Calculated properties

Calculations on ClOF3 (P-1) with HSE06 yield a computed E_gap of 5.62 eV.
With r²SCAN, we obtain for La2Th (I4/mmm) a computed E_gap of 0.00 eV.
With r²SCAN, we obtain for ErAlO3 (#194) (remark: 4f levels left out) a computed E_gap of 4.39 eV.
With HSE06, we obtain for spinel CdGa2O4 (Fd-3m) a computed E_gap of 3.40 eV. In experiments on it, the band gap is 3.5 eV (powder, diffuse reflectance).